DFT results

- LiNbO3 (P4/mbm): DFT (PBEsol) K0 153 GPa [expt.: LiNbO3 (trigonal, R3c): bulk modulus 117.38 GPa (single crystal, 298 K, Hill average of single-crystal constants, adiabatic, ultrasonic pulse)]
- LiAgTa2O6 (R32), ε_biax = +1.5% in the (0001) plane: DFT (PBEsol) lattice strain Δd/d0 of the (0001) planes -1.332 %
- ordered In0.5Al0.5As0.5P0.5 (Pmm2): MACE-MPA-0 (machine-learned potential) formation energy per atom -0.4 eV/atom
- Mn5B2P (I4/mcm): DFT (PBE) max. atomic spin moment ms 1.740 μB
- ordered AlP0.5As0.5 (R3m): DFT (PBE) calculated minimum direct energy gap 2.088 eV
- La2Ag4ZnGa (R-3m): DFT (LDA) average DOS within approximately ±0.2 eV of the Fermi level 0.522 states/eV per atom
- Li2PbSi (P63/mmc): MACE-MPA-0 (machine-learned potential) formation energy per atom 0.1 eV/atom
- HfS3 (P21/m), -3% strain along [001], no Poisson relaxation: DFT (PBE) calculated E_gap 1.0 eV [expt.: unstrained HfS3 (monoclinic P2_1/m, P21/m): band gap 2.45 eV (single crystal, UV-VIS absorption)]
- zinc-blende AlP (F-43m), +1.6% biaxial strain in the (110) plane, other dimensions held: DFT (PBE) (remark: without LO-TO splitting) top zone-centre optical mode 413 cm⁻¹ [expt.: unstrained AlP (zincblende, F-43m): zone-centre TO phonon 54.62 meV, or 440.5 cm⁻¹ (300 K)]
- LaBi2FeO6 (R3): PET-OMat-S (machine-learned potential) volume 15 A^3/atom
- Zr2VRu3Si3 (Amm2), applied [100]–[010] shear of +3.6%: DFT (PBE) average nearest-neighbor distance ⟨dNN⟩ 2.511 angstrom, min. V–1NN distance 2.529 angstrom, longest V–neighbour distance in the first coordination sphere 3.054 angstrom
- AlPO4 (I-4), ε_biax = -2% in the (001) plane: GW (G₀W₀@PBE) calculated minimum direct energy gap 9.152 eV
- PbSiGe2 (P2): PET-OMat-S (machine-learned potential) Hill-averaged shear modulus GH 16.07 GPa, aggregate Young's modulus Y (VRH) 43.67 GPa, polycrystalline Poisson's ratio ν (Hill average) 0.359, longitudinal sound velocity vl (polycrystalline) 3.202 km s⁻¹, speed of sound (shear waves, polycrystal) 1.501 km s⁻¹, Debye temperature (elastic) 179.1 K
- CaF2-type CoSi2, (001) plane strained biaxially by +1.6%, remaining dimensions unchanged: rev-vdW-DF2 min. optical phonon freq. at Γ (imag. as negative) 298.3 cm⁻¹
- CrNbS4 (Cmmm), -0.75% biaxial strain in the (001) plane: DFT (PBEsol) a-axis length 7.964 angstrom, unit-cell edge length b 8.088 angstrom, c 3.378 angstrom, D_calc 4.169 g/cm^3, average nearest-neighbor distance ⟨dNN⟩ 2.319 angstrom, min. Cr–1NN distance 2.281 angstrom
- trigonal In2S3 (P-3m1): PET-OMat-S+D3(BJ) (machine-learned potential) volume 22 A^3/atom [expt.: In2S3 (R-3c): volume 21.83 Å³/atom (diffraction)]